Simulation summary

At the PBE level, Ga2PSb (space group P-4m2) (on the lattice of In2PSb) shows a bulk modulus B of 16 GPa.

According to HSE06@PBE, zincblende zinc(II) selenide ((001) in-plane biaxial strain of +1.5%) has a theoretical bandgap of 2.3 eV. When unstrained ZnSe (F-43m) is measured, the band gap is 2.58 eV (298 K).

According to PBE, AlB2-type lutetium disilicide ((0001) in-plane biaxial strain of +1%) (remark: without LO-TO splitting) has a highest phonon wavenumber at q = 0 (without LO–TO splitting) of 379 1/cm.

At the r²SCAN level, Hf2Ti6CN3 (space group C2/m) shows a volume of 13 A^3/atom.

At the PBE0@PBE level, a sheet of WSe2 shows an ionization potential of 5.7 eV.

At the PBE level, Mo3Ir (space group Pmm2) (in the Ru3Ir lattice) shows an average nearest-neighbor distance of 2.647 Å and a mean distance d_avg of the 12 nearest atoms from the Mo site of 2.702 Å.

According to PBEsol, CsCl-type VRu has a volume of 13 A^3/atom. When VRu (Pm-3m) is measured, the volume is 13.37 Å³/atom (diffraction).

At the PBE+U level, Na3Fe2O4 (space group Cmcm) shows a largest local spin magnetic moment μ_spin of 3.700 μB.

At the PBE+D3(BJ) level, Bi3SbSTe5 (space group P1) ([010], [100] shear strain component = +1.5%) (remark: doubtful: it relaxed to a cell whose proportions differ from the given one's by over 8%) shows a strain energy of 0.633 meV/atom and a τ of 0.419 GPa.

According to MACE-MPA-0 (machine-learned potential), Co3NiSi8 (space group Cmmm) (uniaxial strain ε = -1% along [010]) has a volume of 13 A^3/atom.

According to PET-OMat-S (machine-learned potential), Be12Hf (space group I4/mmm) (remark: without LO-TO splitting) has a highest phonon wavenumber at q = 0 (without LO–TO splitting) of 801 1/cm.

At the MACE-MPA-0 (machine-learned potential) level, wurtzite tin carbide (remark: without LO-TO splitting) shows a highest phonon wavenumber at q = 0 (without LO–TO splitting) of 488 1/cm.

At the PBE level, IrCo4Al7 (space group Pmmm) ((001) in-plane biaxial strain of -0.5%) shows a longest center-to-vertex distance in the Co coordination polyhedron of 2.727 Å and a strain perpendicular to the (001) plane of 0.194 %.

At the PBE level, CdZn3O4 (space group Amm2) ((001) in-plane biaxial strain of +1%) shows a longest center-to-vertex distance in the Zn coordination polyhedron of 2.066 Å and a strain perpendicular to the (001) plane of -1.554 %.

At the MACE-MPA-0 (machine-learned potential) level, CaCu5-type YNi5 shows an E_f of -0.3 eV atom⁻¹. Experiment gives YNi5 (P6/mmm) a formation enthalpy of -204.6 kJ/mol (298 K, experimental value quoted from Pasturel et al.).

According to LAK, La3AlO6 (space group Pm) has a directional harmonic mean hole mass ⟨1/mh*⟩⁻¹ of 5.262 m0.

At the r²SCAN level, CdHf5 (space group P-62m) shows a DOS near EF (about ±0.2 eV) of 0.676 states/eV per atom.

At the PET-MAD-S 1.6 (machine-learned potential) level, A7 antimony ((0001) in-plane biaxial strain of +2.25%) shows a lowest zone-center optical phonon frequency (negative if imaginary) of 108.2 1/cm.

According to PET-OMat-S (machine-learned potential), TiTaRu2 (space group P4/mmm) has a G_VRH of 73.68 GPa, an E_Hill of 199.3 GPa, an elastic constant C11 of 327.2 GPa, an elastic constant C12 of 153.8 GPa, an elastic constant C13 of 194.4 GPa and an elastic constant C33 of 288.6 GPa.

At the HSE06@PBE level, KLaHf2O6 (space group Fm-3m) (under 12 GPa) shows a theoretical direct gap Eg,dir of 5.064 eV.

At the PBEsol level, Ta2NbN3 (space group Pmm2) (uniaxial strain ε = +1% along [010]) shows a longest center-to-vertex distance in the Ta coordination polyhedron of 2.161 Å and an average strain perpendicular to the loading direction of -0.255 %.

According to PBEsol, SnPbGe2 (space group Cm) has a DOS near EF (about ±0.4 eV) of 0.147 states/eV per atom.

At the PBEsol level, η2-AlCu ((100) in-plane biaxial strain of +2.4%) shows a DOS near EF (about ±0.2 eV) of 0.224 states/eV per atom.

At the HSE06 level, chalcopyrite copper aluminum sulfide shows a theoretical bandgap of 3.1 eV. Measurements on CuAlS2 (I-42d) find a band gap of 3.5 eV (chalcopyrite, 298 K).